Simulation summary

| compound | symmetry | case | theory | remark | electron work function [eV] | experiment |
|---|---|---|---|---|---|---|
| CrTiC<sub>2</sub> | No. 166 | (11-20) surface, d<sub>slab</sub> = 7.3 Å | PBEsol | doubtful | 4.43 | - |
| WNbO<sub>4</sub> | No. 113 | (100) surface, d<sub>slab</sub> = 4.9 Å | PBE | - | 4.54 | - |
| tantalum diselenide | No. 194 | two-dimensional crystal, N = 2 layers | PBE+D3(BJ) | - | 5.40 | TaSe2 (P63/mmc): work function = 5.5 eV (film, 4 layers, in-situ ultraviolet photoemission) |
| IrWO<sub>4</sub> | No. 65 | (010) surface, d<sub>slab</sub> = 6.7 Å | PBE | - | 5.51 | - |
| In<sub>4</sub>CuAg | No. 97 | (100) surface, d<sub>slab</sub> = 6.9 Å | r²SCAN | - | 4.15 | - |
| AgNi | No. 187 | (11-20) surface, d<sub>slab</sub> = 5.4 Å | PBEsol | - | 4.44 | - |
| Al<sub>4</sub>CuRu | No. 166 | (11-20) surface, d<sub>slab</sub> = 6.1 Å | PBEsol | - | 4.41 | - |
| Ni<sub>2</sub>AsBi | No. 187 | (11-20) surface, d<sub>slab</sub> = 3.8 Å | r²SCAN | doubtful | 4.26 | - |
| cobalt | No. 225 | (110) surface, d<sub>slab</sub> = 6.2 Å | r2SCAN+rVV10 | - | 4.66 | Co (fcc, Fm-3m): work function = 5 eV |
| Ti<sub>7</sub>C<sub>2</sub>N<sub>5</sub> | No. 12 | (001) surface, d<sub>slab</sub> = 13.2 Å | PBEsol | - | 3.05 | - |
| chromium monotelluride | - | thin (10-10)-oriented layer, ~10 Å thick, outermost Te replaced by S | r2SCAN+rVV10 | - | 4.65 | - |
| lanthanum aluminum germanide | - | thin (110)-oriented layer, ~8 Å thick, outermost Al replaced by In | LDA | - | 3.87 | - |
| Al2AsSb | Cm | (010) surface, 10.6 Å film | LDA | - | 4.40 | - |
| MoWTa | No. 42 | (110) surface, d<sub>slab</sub> = 3.9 Å | PBE | - | 4.22 | - |
| CsCl-type ruthenium monosilicide | No. 221 | (110) surface, d<sub>slab</sub> = 16.6 Å | PBE | - | 4.94 | - |
| GeSSe | No. 156 | two-dimensional crystal, N = 2 layers | PBE+D3(BJ) | doubtful | 5.99 | - |